Computed values

Task: estimate the r2SCAN result for Sc2PBr3 (P4/mmm).
Answer: DOS within ~0.4 eV of EF 0.292 states/eV per atom

Task: estimate the GFN1-xTB (tight binding) result for a two-dimensional (2D) nanosheet of NbS2 (niobium disulphide).
Answer: DOS within ~0.4 eV of EF 0.909 states/eV per atom

Task: estimate the PBEsol result for the (11-20) surface of InGa2Al2Sb5 (R3m) (8.8 Å thin film).
Answer: specific surface energy 0.53 J/m²

Q: What does r2SCAN give for the (11-20) surface of InGaAs2 (P3m1) (6.2 Å thin film)?
A: The specific surface energy is 0.55 J/m².

Q: What does PBEsol give for zinc-blende GaN (F-43m)?
A: The atomic volume is 11.4 Å3/atom.
Measurements on GaN (P63mc) find a volume of 11.52 Å³/atom (diffraction).

Q: What does PBEsol give for the (100) surface of Na2LiTe3 (Cmcm) (21.1 Å thin film)?
A: The vacuum work function is 3.70 eV.

Task: estimate the PBEsol result for HfZr2N3 (C2/m).
Answer: a-axis length 5.553 Å, lattice constant b 9.622 Å, c 5.557 Å, volumetric mass density 9.558 g cm⁻³, average nearest-neighbor distance ⟨dNN⟩ 2.249 Å and angle β between the conventional lattice vectors a and c 109.4 °

Q: What does MACE-MPA-0 (machine-learned potential) give for Ge4TeSe3 (R3m)?
A: The enthalpy of formation is -0.18 eV per atom.

Q: What does r2SCAN give for a neutral interstitial hydrogen atom in Ga3BAs4 (P-43m) (simulation box of 32 atoms)?
A: The net spin magnetization integrated over the cell is 1 μ_B and the highest spin moment of any atom is 0.260 μ_B.

Q: What does MACE-MPA-0+D3(BJ) (machine-learned potential) give for Sb2Te3 (Pnma)?
A: The bulk elastic modulus is 24 GPa.
In the lab, Sb2Te3 (R-3m) shows a bulk modulus of 40 GPa (equation of state with B' = 4.0).

Q: What does PBE give for InAlPSb (P3m1)?
A: The DOS within ~0.2 eV of EF is 0.081 states/eV per atom, the shear modulus (VRH average) is 25.24 GPa, the Young's modulus (Voigt–Reuss–Hill average) is 64.98 GPa, the elastic stiffness constant C11 is 83.38 GPa, the elastic stiffness constant C12 is 36.22 GPa and the elastic stiffness constant C13 is 27.20 GPa.

Q: What does PBEsol give for iron replacing nickel in BaNiS2 (P4/nmm) (with 12.5% iron)?
A: The a-axis length is 4.351 Å, the c is 8.782 Å, the doped-site bond distance d_avg, averaged over the 5 nearest neighbours is 2.279 Å and the atomic volume change ΔΩ/Ω0 is 0.316 %.

Q: What does revPBE give for the (11-20) surface of AuYS2 (P3m1) (6.6 Å film)?
A: The E_vac − E_CBM is 3.25 eV.

Task: estimate the PET-OMat-S (machine-learned potential) result for a neutral selenium antisite on the sulfur site in a sheet of TiSSe (36 atoms per supercell, pure elements as reference).
Answer: formation energy E_f 0.30 eV

Task: estimate the LDA result for a neutral arsenic antisite on the gallium site (next to 3 P and 1 Sb) in Ga3PAsSb (P3m1) (simulation box of 24 atoms).
Answer: DOS within ~0.4 eV of EF 0.104 states/eV per atom

Q: What does PBEsol give for Ti4Ni4Ge2PtSi (Pm)?
A: The DOS within ~0.4 eV of EF is 0.732 states/eV per atom and the ΔE_mix vs. Pmn21 Ti2Ni2GeSi and Pmn21 Ti2Ni2GePt is 0.121 meV/atom.

Q: What does PBE give for Si2CGe (P3m1)?
A: The DOS within ~0.2 eV of EF is 0.248 states/eV per atom and the ⟨vF⟩ is 5.326 10⁵ m/s.

Task: estimate the PBE result for Ga4PAs2Sb (Pm).
Answer: atomic volume 25.1 Å3/atom

Task: estimate the SCAN result for a neutral O vacancy (site 3 of 3) in Ge3SiO8 (Immm) (36-atom cell, from the pure elements) (remark: doubtful: it includes the strain energy of another functional's geometry).
Answer: formation energy E_f 5.07 eV

Q: What does PBEsol give for MoC (molybdenum monocarbide) (F-43m)?
A: The DOS within ~0.2 eV of EF is 0.592 states/eV per atom and the ⟨vF⟩ is 3.836 10⁵ m/s.

Task: estimate the LDA result for the (001) surface of cotunnite-type lead difluoride (11.5 Å thin film) (remark: doubtful: it includes the strain energy of another functional's geometry).
Answer: specific surface energy 0.48 J/m²

Q: What does LDA give for a thin (010)-oriented layer of PtNiSi2 (~11 Å thick, indexed on the ordered crystal's axes, outermost Si replaced by Ge)?
A: The vacuum work function is 4.94 eV.

Q: What does PBE give for Ag2AlF5 (P4/mmm) (remark: doubtful)?
A: The direction-averaged hole mass mh (harmonic mean) is 2.442 m0.

Task: estimate the PBEsol result for SrMgO4 (P2_1/c).
Answer: volumetric mass density 4.101 g cm⁻³, average nearest-neighbor distance ⟨dNN⟩ 1.730 Å, a-axis length 5.130 Å, lattice constant b 4.932 Å, c 5.634 Å and angle β between the conventional lattice vectors a and c 92.00 °